With MACE-MPA-0 (machine-learned potential), we obtain for ScNb₂O₆ in P2₁ a cell volume per atom of 12.4 Å³/atom. Calculations on Ba₂YAuO₆ in Fm-3m with PBEsol yield a cell volume per atom of 14.5 Å³/atom. With HSE06, we obtain for Mg₂Hg₃ZnS₆ in P3m1 a cell volume per atom of 23.9 Å³/atom. With EAM (force field), we obtain for ZrAu₄ in I4/m a cell volume per atom of 18.8 Å³/atom. Calculations on ordered RhIn₀.₂Al₀.₈ in P4/mmm with LDA yield a cell volume per atom of 13.5 Å³/atom. With MACE-MPA-0 (machine-learned potential), we obtain for TiHf₂VO₈ in C222 a cell volume per atom of 12.9 Å³/atom. With r2SCAN, we obtain for Cs₂Ag₂ZrSe₄ in C222 (ordering with C222 symmetry, 50% of pairs unlike) a cell volume per atom of 31.4 Å³/atom. With PET-OMat-S (machine-learned potential), we obtain for Ca₂IrZnC in P4/mmm (at p = 20 GPa) a cell volume per atom of 16.5 Å³/atom. With r2SCAN, we obtain for CuCrTe2 in Cm (remark: not the ground state) a cell volume per atom of 23.8 Å³/atom. With r²SCAN+SOC, we obtain for InAl4Sb2As3 in I-4m2 a cell volume per atom of 26.5 Å³/atom. With SevenNet-0+D3(BJ) (machine-learned potential), we obtain for Cd₂BiPO₆ in Cmc2₁ a cell volume per atom of 13.6 Å³/atom. Calculations on KHCl₂ in R-3m with AM05 yield a cell volume per atom of 31.9 Å³/atom. Calculations on Pb4MgSe3Te2 in R-3m with PET-OMat-S (machine-learned potential) yield a cell volume per atom of 30.2 Å³/atom. With MACE-MPA-0+D3(BJ) (machine-learned potential), we obtain for TiMnIrGe in F-43m a cell volume per atom of 13.4 Å³/atom. Calculations on Lu₂O₃ in Cmcm (-2% isotropic strain within the (010) plane) with PBEsol yield a cell volume per atom of 12.1 Å³/atom. When unstrained Lu2O3 (I213) is measured, the volume is 13.94 Å³/atom (diffraction). Calculations on Ni₂ZrSnO₆ in R3 (spin-polarized, FM) with r2SCAN yield a cell volume per atom of 11.2 Å³/atom. Calculations on Pt₁₀CuNi in P2/m with r2SCAN yield a cell volume per atom of 15.0 Å³/atom. With rVV10, we obtain for Ti2SiAsTe2 in P-4m2 a cell volume per atom of 21.8 Å³/atom. With rVV10, we obtain for NbWMoTe₆ in Cm a cell volume per atom of 26.9 Å³/atom. With PET-OMat-S (machine-learned potential), we obtain for Fe5In in P4/mmm a cell volume per atom of 13.0 Å³/atom. Calculations on Mn₂P in I4/mcm with SCAN+rVV10 yield a cell volume per atom of 10.5 Å³/atom. In the lab, Mn2P (P-62m) shows a volume of 12.26 Å³/atom (diffraction). With r2SCAN, we obtain for Pt2Ni3Pb4 in P3m1 (at 6 GPa) a cell volume per atom of 18.1 Å³/atom. Calculations on Cu₃Al in P6₃/mmc with EAM (force field) yield a cell volume per atom of 13.2 Å³/atom. Calculations on V₆AlSn in P3 with r²SCAN+D3(BJ)-ATM yield a cell volume per atom of 14.2 Å³/atom. With PBEsol, we obtain for LiBi₂NbO₆ in R3 (ordering with R3 symmetry, 40% of pairs unlike) (remark: doubtful: a label or description may not fit the structure that was computed) a cell volume per atom of 14.0 Å³/atom. With MACE-MPA-0 (machine-learned potential), we obtain for AuSi₂ in Pbca a cell volume per atom of 17.6 Å³/atom. Calculations on C₃I₃N₃ in R-3c with PET-OMat-S+D3(BJ) (machine-learned potential) yield a cell volume per atom of 20.8 Å³/atom. Calculations on NbMo₃Se₇Te in P3m1 with GFN1-xTB (tight binding) yield a cell volume per atom of 19.3 Å³/atom. With PBEsol, we obtain for InAl₃BAs₅ in Cm a cell volume per atom of 21.7 Å³/atom. Calculations on ordered Sr₀.₂Ba₀.₈Se₀.₈S₀.₂ in Immm with PBEsol yield a cell volume per atom of 33.7 Å³/atom. Calculations on ordered Sn₀.₅Si₀.₃₇₅Ge₀.₁₂₅ in P3m1 (-0.75% isotropic strain within the (0001) plane) with GFN1-xTB (tight binding) yield a cell volume per atom of 27.3 Å³/atom. Calculations on Rb2KAg3Sb2 in R-3m (+2% biaxial strain in the (10-10) plane) with r2SCAN yield a cell volume per atom of 34.0 Å³/atom.